First-principles data

When Ru2Ge (space group Pnma) is calculated with r²SCAN+D3(BJ), the calculated Eg is 0.00 eV.
We ran HSE on CdNiSn2N4 (space group I-4) (1 + 1 superlattice) and found that its calculated Eg is 0.00 eV.
We ran DFT-LDA on SnPbSb2O4Cl2 (space group Amm2) and found that its calculated Eg is 1.72 eV.
When a two-dimensional crystal of nickel(II) telluride (bilayer, 180° twist, Te above subsurface Te) is calculated with DFT-LDA, the calculated Eg is 0.00 eV.
When gadolinium vanadate (space group I4_1/amd) is calculated with HSE, the calculated Eg is 4.46 eV.
We ran r²SCAN on Cs2SnGeCl2Br4 (space group Cm) (1 + 1 superlattice) and found that its calculated Eg is 0.50 eV.
We ran TPSS on GaInSeS (space group P3m1) and found that its calculated Eg is 0.97 eV.
When Sr2Ag2PBi (space group P3m1) is calculated with HSE, the calculated Eg is 0.00 eV.
When CaCdO2 (space group P4/nmm) (2 + 2 superlattice) is calculated with MS2, the calculated Eg is 1.28 eV. Experimentally, Cd0.5Ca0.5O (alloy, Fm-3m) has an optical gap of 2.83 eV.
When Ca2MgH6 (space group P-3m1) is calculated with DD-RSH-CAM, the calculated Eg is 3.43 eV.
When CoNiPt2 (space group Pmmm) (superlattice period 2 + 2) is calculated with GGA-PBEsol, the calculated Eg is 0.00 eV.
We ran OFR2 on TaNbV4 (space group F-43m) and found that its calculated Eg is 0.00 eV.
When Ta3Ni2 (space group I4/mmm) is calculated with HSE, the calculated Eg is 0.00 eV.
We ran HSE on U2SbAsSe2 (space group P2_1/m) (superlattice period 2 + 2) and found that its calculated Eg is 0.00 eV.
When LiCoIrSi (space group F-43m) (1 + 1 superlattice) is calculated with r²SCAN+rVV10, the calculated Eg is 0.00 eV.
We ran HSE on zeta-Fe2N-type tungsten semicarbide and found that its calculated Eg is 0.00 eV. Experimentally, it has a band gap of 0 eV (orthorhombic, metallic, no gap).
We ran HSE on CoPt3 (space group Pm-3m) and found that its calculated Eg is 0.00 eV.
We ran r²SCAN on CsZnP (space group P63/mmc) and found that its calculated Eg is 0.67 eV.
We ran HSE on rutile cobalt fluoride and found that its calculated Eg is 4.92 eV.
When CrTi2HfC4 (space group Cm) is calculated with MS-B86bl, the calculated Eg is 0.00 eV.
When a sheet of SnAsSe3 (two layers, parallel, Se over a deeper Se) is calculated with r²SCAN, the calculated Eg is 0.00 eV.
When Ta2SiGe3 (space group Amm2) is calculated with HISS, the calculated Eg is 0.00 eV. In the lab, TaGe1.5Si0.5 (alloy) shows a band gap of 0 eV (metallic, no gap).
We ran r²SCAN+D3(BJ) on ZrTiSeTe3 (space group Pm) and found that its calculated Eg is 0.00 eV.
We ran DD-RSH-CAM on Cd2SeS (space group P3m1) (2 + 2 superlattice) and found that its calculated Eg is 1.91 eV.
When W2RhCo (space group P4/mmm) is calculated with r²SCAN+rVV10, the calculated Eg is 0.00 eV.
When Sc3B (space group R-3m) is calculated with LDA (VWN), the calculated Eg is 0.00 eV.
We ran N12 on Hf2ZrGeN4O2 (space group P4mm) (superlattice period 2 + 2) and found that its calculated Eg is 0.00 eV.
We ran HSE on RbScSe2 (space group R3m) and found that its calculated Eg is 2.44 eV.
When Co3Ni3Cu2 (space group Pmm2) (superlattice period 1 + 1) is calculated with r²SCAN-L, the calculated Eg is 0.00 eV.
When Ni6SnSb (space group P-3m1) (superlattice period 2 + 2) is calculated with r²SCAN-L, the calculated Eg is 0.00 eV.
We ran HSE on Cu2InAlS2TeSe (space group P1) (2 + 2 superlattice) and found that its calculated Eg is 1.61 eV.
When WPd4 (space group I4/m) is calculated with HSE, the calculated Eg is 0.00 eV.